Simulation summary

SnSiGeO6 [P1] / PBE / formation energy: -1.91 eV per atom
ordered W0.5Mo0.5Si2 [Cmmm], (010) surface plane, 11.8 Å thick film / AM05 / density of states within about 0.2 eV of the Fermi level: 0.422 states/eV per atom
ordered CdSe0.5Te0.5 [P3m1], (11-20) surface plane, 6.8 Å thick film / PBE / ionization energy: 5.62 eV
BiVC2 [P63mc], sheet, 3 layers / LDA (remark: doubtful) / work function: 6.07 eV
calcium dichloride [R-3m], substitutional bromine on the chlorine site, sublattice concentration 1/32 / r2SCAN+D3(BJ) / substitution energy: 0.44 eV
PtBi2 [P31m] / PBE / lattice constant a: 6.672 Å / lattice constant c: 6.327 Å / density: 12.52 g/cm³ / mean distance to the nearest neighbour: 2.817 Å / shortest distance between two atoms: 2.772 Å; vs experiment: a = 6.571, c = 6.171 Å (trigonal layered, noncentrosymmetric P31m, single crystal, single-crystal X-ray diffraction); PtBi2 (pyrite, Pa-3): density 13.526 g/cm³ (298 K)
face-centered cubic elemental cadmium / MACE-MPA-0 (machine-learned potential) / elastic constant C11: 49.30 GPa / elastic constant C12: 26.03 GPa / elastic constant C44: -6.27 GPa
orthorhombic platinum monosilicide, (001) surface plane, 11.9 Å thick film / PBE / density of states within about 0.2 eV of the Fermi level: 0.299 states/eV per atom
PdNiSi2 [Pmn21], (100) surface, 5.1 Å film / PBEsol / mean distance to the nearest neighbour: 2.278 Å / distance between the film's outermost nuclei: 3.411 Å / shortest distance between two atoms: 2.223 Å
TiW3Al2C2 [P3m1], (11-20) surface plane, 7.5 Å thick film / r2SCAN / work function: 3.96 eV
3R-MoS2 [R3m], sheet, 4 layers / PBE+D3(BJ) (remark: doubtful) / ionization energy: 5.05 eV; vs experiment: MoS2 (2H monolayer, P63/mmc): ionisation energy 6.02 eV (monolayer, UPS)
Be3La2As2P2 [Amm2] / AM05 / density of states within about 0.4 eV of the Fermi level: 0.216 states/eV per atom
ScAlN2 [Pmmn] / PET-OMAD-S (machine-learned potential) / volume: 9.8 Å³ per atom
SiGe [Imm2], neutral H interstitial, 32-atom cell / PBEsol / largest shift of a host atom: 0.743 Å
RuRhCoAl3 [Amm2] / PBEsol / density of states within about 0.2 eV of the Fermi level: 0.280 states/eV per atom
Ti3CN2 [C2/m], (100) surface plane, 13.5 Å thick film / LDA (remark: doubtful: it includes the strain energy of another functional's geometry) / surface energy: 3.77 J/m²